Calculated properties

Crystal, Space group, System, Theory, Remark, Ionization energy [eV], lab value
PdP₂, C2/c, "(100) face, 5.9 Å film", HSE06@PBE, "doubtful: the step to a band edge, which was taken from another method's bands, may not hold here", 5.34, -
GeO₂, -, "(001) slab, about 9 Å thick", PBEsol, -, 8.10, -
MoSeTe, P3̄m1, "ultrathin sheet, 1 layer", r²SCAN, doubtful, 5.70, -
GeSiO₄, P2₁, "(100) face, 4.4 Å film", HSE06@PBE, -, 9.74, -
ZnSnN₂, P3m1, "(112̄0) face, 3.4 Å film", r²SCAN, -, 5.60, -
MgNiF₄, Cmmm, "(100) face, 9.9 Å film", PBE, -, 6.85, -
cadmoselite (CdSe), -, "(112̄0) face, 6.4 Å film", PBEsol, -, 5.84, "CdSe (wurtzite, P63mc): ionisation energy = 6.5 eV"
Zn₄SSe₂Te, P3m1, "(112̄0) face, 10.0 Å film", HSE06@PBE, -, 5.85, -
LaZnSbO, -, "(100) slab, about 8 Å thick (on the ordered crystal's own axes)", r2SCAN+D3(BJ), -, 3.07, -
α-GeSe, Pnma, "ultrathin sheet, 2 layers", HSE06@PBE, -, 4.81, "GeSe (orthorhombic (GeS-type, Pnma)): ionisation energy = 5.47 eV (photoemission)"
zinc-blende AlAs, F-43m, "(110) surface, 4.1 Å film", r2SCAN+rVV10, -, 5.92, AlAs (F-43m): ionisation energy = 6 eV
rock-salt LiCl, Fm3̄m, "(001) face, 10.3 Å film", HSE06, -, 8.07, -
SnPtSe₄, C2/m, "ultrathin sheet, 2 layers", PBE, -, 5.34, -
delafossite LaCuO2, R-3m, "(11-20) surface, 5.7 Å film", PBEsol, -, 3.31, -
LiSbTe2, P-421m, "(100) surface, 14.6 Å film", PBEsol, -, 4.93, -
BiSb₃O₄Br₄, -, "Sn incorporated on the Sb sublattice (site 2 of 2) in a sheet, 1 in 6", HSE03, doubtful, 6.47, -